DFT results

Q: What does r²SCAN give for a (101) slab of BaRh$_2$B$_2$ (barium rhodium boride) (space group Fddd, No. 70)?
A: The work function is 3.2 eV.

Q: What does r²SCAN give for H$_\text{i}$ in LaPrMg$_4$ intermetallic (space group P4/nmm, No. 129) (remark: 4f moments left out)?
A: The binding energy of one added H atom is 0.61 eV, the volume that one added H atom takes up is -3.8 Å³ and the change of the cell's net moment with one H atom added is -0.45 μB.

Q: What does r2SCAN+rVV10 give for LaIn$_2$ intermetallic (space group Imma, No. 74)?
A: The net magnetic moment is 0.1 μB per atom.

Task: estimate the r2SCAN+rVV10 result for CaAcTeI3 (space group P21/m).
Answer: density 5.53 g/cm³ and cohesive energy 3.99 eV/atom

Q: What does r²SCAN give for Y$_3$Ni$_2$PdTl$_3$ intermetallic (space group Cmcm, No. 63)?
A: The volume is 22 Å³ per atom.

Task: estimate the HSE06 result for InAl3O6 (space group Pna21).
Answer: calculated band gap 5.2 eV

Task: estimate the VASP (HSE06 on PBE+U geometries) result for the As dopant in GaN.
Answer: level above the valence edge 0.5868 eV, log10 of the hole capture coefficient -6.92 cm³/s and radiative electron capture coefficient 6.06 10⁻¹³ cm³/s

Task: estimate the PBE result for LaNi$_2$P$_2$ (lanthanum nickel phosphide) (space group I4/mmm, No. 139).
Answer: volume 16 Å³ per atom
In the lab, LaNi2P2 (I4/mmm) shows a volume of 15.47 Å³/atom (diffraction).

Task: estimate the r²SCAN result for Cs$_2$Li$_3$InO$_4$ (cesium lithium indium oxide) (space group P4$_2$/nnm, No. 134).
Answer: density 4.79 g/cm³ and cohesive energy 3.71 eV/atom

Task: estimate the r²SCAN result for ThCu$_2$Sn intermetallic (space group P6$_3$/mmc, No. 194).
Answer: net magnetic moment 0.0 μB per atom

Q: What does our DFT code (PBEsol) give for HfO2: monoclinic HfO2 with 1 Ag, 2 N and 1 H added, and 3 O removed, structure 4b2573?
A: The energy from the start is 0.04 eV.

Q: What does r²SCAN give for CaAl$_2$O$_4$ (calcium aluminum oxide) (space group Cmcm, No. 63)?
A: The formation energy is -3.2 eV per atom.
Measurements on CaAl2O4 (P21/c) find a formation enthalpy of -3.4444 eV/atom (298.15 K).

Task: estimate the HSE06 result for CeAsH (space group P63/mmc).
Answer: calculated band gap 0.8 eV

Task: estimate the DFT code (PBEsol) result for defective 2D MoS$_2$ (monolayer, hydrogen atoms added: 1, molybdenum atoms removed: 3, structure ID 44021b).
Answer: energy from the start -2.87 eV

Q: What does RPBE give for Pt$_3$Sn-covered ruthenium (0001) strained by +1% and held at 160 °C under 700 Pa?
A: The lowest exchange energy with the second layer is 1.16 eV, the barrier of O + H is 0.53 eV and the barrier of OH + H is 0.43 eV.

Q: What does the study of adsorption in HSE06+D4 (starting from r2SCAN's structures) give for a (100) slab of Pt$_2$I$_3$Cl (space group P2$_1$, No. 4)?
A: The adsorption energy of CO by HSE06+D4 is -0.07 eV.